DFT results

LiHfAl6 in Fm-3m, No. 225; DFT-r2SCAN; bulk modulus 94 GPa
CaAg2Au in I4/mmm, No. 139, (110)-oriented surface; DFT-r2SCAN; surface energy 0.81 J/m²
TmAgTe2 in P-421m, (001) surface; r2SCAN+rVV10 (remark: 4f levels left out); ionization potential 5.35 eV
Sb3TeS2 in P-3m1, No. 164; r2SCAN+D4; net magnetic moment 0.00 μB per atom
ZnC4N2H14Cl4 in P21/c, No. 14, (010)-oriented surface; HSE06, as a correction to r2SCAN+rVV10 (remark: the crystal distorts in a learned potential); ionisation energy by HSE06 7.67 eV; electron affinity by HSE06 2.27 eV
Ba2TaN3 in C2/c; HSE06+D3; formation energy -1.25 eV per atom
Zr4InN2 in Cmcm, No. 63, (110)-oriented surface; DFT-r2SCAN; work function 3.04 eV
Cr3TiTe8 in P-3m1, No. 164; r2SCAN+rVV10; theoretical band gap 0.00 eV
NiTaO4 in I41md, No. 109; r2SCAN+U; formation energy -2.21 eV per atom
ScFeSi in Pnma, no spin; DFT-r2SCAN; density 4.93 g/cm³; cohesive energy 4.97 eV/atom; states at Fermi level 1.126 per eV per atom
Sm2Cu2Tl in Cmmm, No. 65; DFT-r2SCAN; formation energy -0.35 eV per atom
Cu2MgIn2S5 in I-42d; r2SCAN+rVV10; theoretical band gap 0.75 eV
NdNi2Ge2 in I4/mmm, (103) surface; RPBE (remark: on (103), C next to Ni, O to Ge and Nd); energy of CO2's fragments side by side in RPBE -1.33 eV
Hf2Si in P63/mmc, No. 194; DFT-r2SCAN; net magnetic moment 0.00 μB per atom
Gd2HfN3 in P-3m1, No. 164; DFT-r2SCAN; bulk modulus 196 GPa
In6Se7 in P21/m; r2SCAN+rVV10; volume 25.7 Å³ per atom [experimental value: In6Se7 (P21): volume = 25.55 Å³/atom (diffraction)]
MgNiIn4 in I4/mcm, No. 140, (114)-oriented surface, non-spin-polarized; DFT-r2SCAN; surface energy 0.63 J/m²
YIr2In7 in I4/mmm, No. 139, (118)-oriented surface; r2SCAN+rVV10; surface energy 1.22 J/m²
Zn4Ti5GeO16 in Cm; evGW0; theoretical band gap 4.66 eV
Sc2MnFe3 in R-3m, No. 166, (11-23)-oriented surface; DFT-r2SCAN; surface energy 1.85 J/m²
Li6Ag2Sn in R-3m, No. 166; r2SCAN+rVV10; shear modulus 19 GPa; Young's modulus 49 GPa
Li2CdSb in Fm-3m, No. 225, (111)-oriented surface; r2SCAN+rVV10; work function 3.69 eV
LuCuW2O8 in P2/c, No. 13; DFT-r2SCAN; volume 11.9 Å³ per atom [experimental value: volume = 12.02 Å³/atom (diffraction)]
LiSrBS3 in Pnma, No. 62; r2SCAN+rVV10; elongation of the equilibrium shape 1.25; flatness of the equilibrium shape 1.01; share of the equilibrium shape on its main form of face 32 %; mean surface energy of the equilibrium shape 0.531 J/m²; formation energy of a 5 nm particle -1.367 eV per atom; sphericity of the equilibrium shape 0.87